{"compound": "RbAsF6", "space_group": "R-3", "system": "(11-20) surface, 3.8 Å film", "method": "r2SCAN", "ionization potential [eV]": 9.69}
{"compound": "tetragonal CuSnPF", "space_group": "#123", "method": "PBEsol", "lattice parameter a [Å]": 3.888, "length of lattice vector c [Å]": 4.477}
{"compound": "1T-SnS2", "system": "2D slab, 1 layer", "method": "PBE+D3(BJ)", "ΔEf [eV per atom]": -0.45}
{"compound": "monoclinic W3NbSe3S5", "space_group": "#6", "method": "LDA", "remark": "doubtful: it includes the strain energy of another functional's geometry", "energy relative to the composition-weighted average of NbW3Se8 and NbW3S8 in their Pm forms [meV per atom]": -5.116}
{"compound": "Ag3Cu5O4", "space_group": "P2/m", "system": "neutral Cu vacancy (8-fold site), 24-atom cell, from the pure elements", "method": "PBE+D3(BJ)", "remark": "doubtful: it includes the strain energy of another functional's geometry", "formation enthalpy [eV]": 0.99}
{"compound": "trigonal Ga2CO", "space_group": "#156", "method": "PBEsol", "electronic DOS in a window of about ±0.4 eV centered on the Fermi energy [states/eV per atom]": 0.103}
{"compound": "trigonal GaIn3Se2S2", "space_group": "#156", "system": "Cd-for-Ga substitution, under -3% of biaxial strain in the (0001) plane, 1 in 4", "method": "PBE+D3", "calculated largest gap near EF [eV]": 0.982, "calculated electronic gap between occupied and empty levels [eV]": 0.000}
{"compound": "orthorhombic NbTa6C7", "space_group": "#71", "system": "Hf-for-Ta substitution (site 3 of 3), 8.33% Hf", "method": "r2SCAN", "lattice parameter a [Å]": 3.167, "unit cell dimension b [Å]": 4.473, "length of lattice vector c [Å]": 22.16, "mean dopant–neighbour distance over the 6 closest atoms [Å]": 2.265, "change in average atomic volume [%]": 0.760}
{"compound": "BSb", "system": "2D slab", "method": "PBE", "CBM depth below vacuum [eV]": 4.05}
{"compound": "tetragonal AlRu2Nb", "space_group": "#123", "method": "PET-MAD-S 1.6 (machine-learned potential)", "volume [A^3/atom]": 14.7, "lab value": "AlRu2Nb (Fm-3m): volume = 14.43 Å³/atom (diffraction)"}
{"compound": "trigonal ReNbSi", "space_group": "#157", "system": "neutral Si vacancy (6-fold site), 27-atom cell, from the pure elements", "method": "rev-vdW-DF2", "remark": "doubtful: it includes the strain energy of another functional's geometry", "formation enthalpy [eV]": 1.07}
{"compound": "orthorhombic BN", "space_group": "#42", "system": "2D slab, 2 layers", "method": "LDA", "effective mass of electrons [m_e]": 0.44}
{"compound": "tetragonal HgAg2SiTe4 (100) surface", "space_group": "#121", "system": "9.4 Å film", "method": "r2SCAN", "surface energy γ [J/m^2]": 0.40}
{"compound": "tetragonal BiNa3O4 (100) surface", "space_group": "#121", "system": "13.1 Å film", "method": "r2SCAN", "ionization potential [eV]": 6.09}
{"compound": "rhombohedral TaHfC2 (11-20) surface", "space_group": "#166", "system": "9.6 Å film", "method": "MACE-MPA-0 (machine-learned potential)", "surface energy γ [J/m^2]": 3.01}
{"compound": "NaLuS2", "space_group": "R-3m", "system": "(11-20) surface, 5.7 Å film", "method": "HSE06", "calculated min. direct gap [eV]": 2.836}